First-principles data

HSE06+D3 gives Ba₃Ga₄O₉ (P-1) a calculated lowest direct bandgap of 4.82 eV, a calculated band gap including spin-orbit coupling of 4.76 eV, a ρ_calc of 5.32 g/cc and a decomposition energy (negative if stable) of -17 meV per atom. DFT-HSE06 predicts that Zr₂Se₃S₃ (Pm) has a calculated lowest direct bandgap of 1.24 eV and a calculated band gap including spin-orbit coupling of 1.11 eV. DFT-HSE06 gives Ca₂(Se₂O₅)(SeO₃) (P-1) a calculated lowest direct bandgap of 4.97 eV. DFT-r2SCAN predicts that CuAlSi₂O₆ (C2/c) has a calculated lowest direct bandgap of 2.00 eV. DFT-HSE06 predicts that GeI₂F₂ (C2/c) has a calculated lowest direct bandgap of 3.58 eV and a calculated band gap including spin-orbit coupling of 3.33 eV. Measurements on CdGeP2 (I-42d) find a band gap of 1.8 eV. DFT-HSE06 gives chalcopyrite CdGeP2 (I-42d) a calculated lowest direct bandgap of 1.67 eV. In experiments on AlAs (zincblende, F-43m), the smallest direct gap is 3.0 eV. DFT-HSE06 gives wurtzite aluminium arsenide a calculated lowest direct bandgap of 2.55 eV. r2SCANh predicts that BaCuS₃ (P2₁/c) has a calculated lowest direct bandgap of 1.50 eV, a calculated band gap including spin-orbit coupling of 1.50 eV, a ρ_calc of 4.01 g/cc and a decomposition energy (negative if stable) of 94 meV per atom. DFT-HSE06 predicts that SrSi₄O₉ (P-6c2) has a calculated lowest direct bandgap of 6.58 eV. r2SCANh predicts that Cu₂CdSnTe₂S₂ (Fmm2) has a calculated lowest direct bandgap of 0.60 eV, a calculated band gap including spin-orbit coupling of 0.54 eV, a ρ_calc of 5.54 g/cc and a decomposition energy (negative if stable) of 48 meV per atom. DFT-HSE06 gives HoAgTe2 (P-421m) (remark: 4f levels left out) a calculated lowest direct bandgap of 1.44 eV and a calculated band gap including spin-orbit coupling of 1.36 eV. DFT-HSE06 predicts that Ba2SiTe2Se2 (P21/m) has a calculated lowest direct bandgap of 2.32 eV. In experiments on Cu2SiTe3 (phase not stated), the density is 5.69 g/cm³ (300 K). HSEsol predicts that Cu₂SiTe₃ (Cc) has a calculated lowest direct bandgap of 1.10 eV, a ρ_calc of 5.87 g/cc and a decomposition energy (negative if stable) of -5 meV per atom. HSEsol predicts that Zr₃Pt₃Sb₄ (I-43d) has a calculated lowest direct bandgap of 1.41 eV, a ρ_calc of 11.00 g/cc and a decomposition energy (negative if stable) of 23 meV per atom. DFT-HSE06 gives Ba₂Sc₂O₅ (Ima2) a calculated lowest direct bandgap of 4.21 eV and a calculated band gap including spin-orbit coupling of 4.20 eV. DFT-HSE06 predicts that Mg₂ZnTe₃ (Cmc2₁) has a calculated lowest direct bandgap of 3.03 eV. DFT-r2SCAN gives LiAgAl₂Se₄ (I-4) a calculated lowest direct bandgap of 2.71 eV. When NaNbO3 (Pbcm) is measured, the smallest direct gap is 4.45 eV (295 K, spectroscopic ellipsometry) and the optical gap is 3.5 eV (at an unstated temperature, by electron energy-loss spectroscopy, on a polycrystal). When NaNbO3 (orthorhombic, Pbcm) is measured, the density is 4.55 g/cm³. DFT-HSE06 gives rhombohedral sodium metaniobate (R3c) a calculated lowest direct bandgap of 4.36 eV, a calculated band gap including spin-orbit coupling of 4.34 eV, a ρ_calc of 4.56 g/cc and a decomposition energy (negative if stable) of 12 meV per atom. DFT-HSE06 predicts that orthorhombic La2CoO4 (Cmce) has a calculated lowest direct bandgap of 3.07 eV and a calculated band gap including spin-orbit coupling of 3.05 eV. In the lab, AgGa0.5In0.5Se2 (alloy, I-42d) shows a band gap of 1.4 eV (optical transmission edge). DFT-HSE06 predicts that Ag₂InGaSe₄ (I-4) has a calculated lowest direct bandgap of 1.19 eV. DFT-HSE06 gives perovskite GdTiO₃ a calculated lowest direct bandgap of 2.06 eV, a ρ_calc of 7.13 g/cc and a decomposition energy (negative if stable) of -22 meV per atom. DFT-HSE06 gives KAg₂SbS₄ (I-42m) a calculated lowest direct bandgap of 2.27 eV and a calculated band gap including spin-orbit coupling of 1.41 eV. In experiments on Li2O2 (P63/mmc), the optical gap is 3.0 eV (powder, 295 K, UV/Vis diffuse reflectance) and the density is 2.36 g/cm³ (hexagonal). DFT-HSE06 gives hexagonal dilithium peroxide a calculated lowest direct bandgap of 4.69 eV, a ρ_calc of 2.38 g/cc and a decomposition energy (negative if stable) of -5 meV per atom. DFT-HSE06 predicts that Er2ZnS4 (Pnma) (remark: 4f levels left out) has a calculated lowest direct bandgap of 3.35 eV and a calculated band gap including spin-orbit coupling of 3.30 eV. HSE06+D3 gives TlBrF (P4/mbm) a calculated lowest direct bandgap of 3.17 eV, a calculated band gap including spin-orbit coupling of 2.50 eV, a ρ_calc of 6.29 g/cc and a decomposition energy (negative if stable) of 22 meV per atom. DFT-HSE06 gives DyBr2Cl (C2/m) (remark: 4f levels left out) a calculated lowest direct bandgap of 5.01 eV and a calculated band gap including spin-orbit coupling of 4.90 eV. DFT-HSE06 predicts that NH4SnBr3 (Pnma) has a calculated lowest direct bandgap of 3.53 eV. DFT-HSE06 gives Na₂CdSe₂ (Ibam) a calculated lowest direct bandgap of 2.21 eV and a calculated band gap including spin-orbit coupling of 2.12 eV. In experiments on BaCu2GeS4 (P3121), the band gap is 2.49 eV (UV-vis diffuse reflectance). DFT-HSE06 predicts that BaCu₂GeS₄ (P3₁21) has a calculated lowest direct bandgap of 2.39 eV and a calculated band gap including spin-orbit coupling of 2.38 eV. DFT-HSE06 gives Ca3GeH2 (Cmcm) a calculated lowest direct bandgap of 0.80 eV and a calculated band gap including spin-orbit coupling of 0.79 eV. DFT-HSE06 predicts that AuInSe₂ (I-42m) has a calculated lowest direct bandgap of 2.64 eV and a calculated band gap including spin-orbit coupling of 2.25 eV. DFT-HSE06 predicts that Ba3SrN2F2 (Cm) has a calculated lowest direct bandgap of 2.23 eV, a calculated band gap including spin-orbit coupling of 2.20 eV, a ρ_calc of 5.34 g/cc and a decomposition energy (negative if stable) of 21 meV per atom.